Sr2ZrTiO6 (I4/m), -1.5% uniaxial strain along [110]; DFT (PBEsol); mean atomic volume 12.6 Å³/atom
LaYO3 (P3m1); WC (remark: doubtful); harmonic mean of the directional hole effective masses 1.131 m0
Fe1 Mn1 Ni1 Pd1 (Pmmm); DFT (PBE); theoretical density 8.703 g/cc; average nearest-neighbor distance ⟨dNN⟩ 2.627 angstrom; length of lattice vector a 3.632 angstrom; length of lattice vector b 3.798 angstrom; c-axis length 3.816 angstrom; average distance from the Mn site to its 12 nearest neighbors 2.651 angstrom
Al2 Co4 Nb1 Ti1 (Pmm2), uniaxially strained by -2% along [001]; DFT (PBEsol); maximum first-shell Ti–neighbour separation r_max 2.726 angstrom; strain averaged over the two transverse directions 0.827 %
c-BN; DFT-LDA; static dielectric constant 6.7; vs observed: static permittivity 7.1 (300 K, infrared reflectivity)
2H-AlP; DFT (PBE); computed direct gap Eg,dir 2.341 eV; vs observed: AlP (zincblende, F-43m): smallest direct gap 3.62 eV (300 K, excitonic gap, photoluminescence)
ScSb3Se4Te2 (R3m), +1% uniaxial strain along [0001]; DFT-LDA (remark: doubtful: the gap is so narrow that the bands may be inverted); electron effective mass 0.14 m0
T-phase BiFeO3, at 2 GPa; DFT (r2SCAN); magnetization M 0.00 μB per atom; vs observed: BiFeO3 (perovskite): saturation moment per atom 0.01 μB (in a saturating field, 5 K, weak ferromagnetism of canted antiferromagnet, epitaxial film, SQUID magnetometry)
MoTa3O8 (Cm), at 6 GPa; DFT (PBE); mean atomic volume 13.0 Å³/atom
Cd3 S5 Se1 Zn3 (P3m1); Stillinger-Weber (force field); arithmetic mean of the Voigt and Reuss shear moduli 39.26 GPa; E_Hill 100.1 GPa; C11 129.7 GPa; C12 46.68 GPa; C13 44.51 GPa; C33 135.4 GPa
Bi2 Fe1 Se4, two-dimensional (2D) nanosheet, +1.5% in-plane biaxial strain; WC; magnetization M 0.57 μB per atom
CuGaCl4 (P2/m); PBE+D3(BJ); length of lattice vector a 5.745 angstrom; length of lattice vector b 3.553 angstrom; c-axis length 6.197 angstrom; theoretical density 3.611 g/cc; average nearest-neighbor distance ⟨dNN⟩ 2.397 angstrom; conventional unit cell angle β 90.16 deg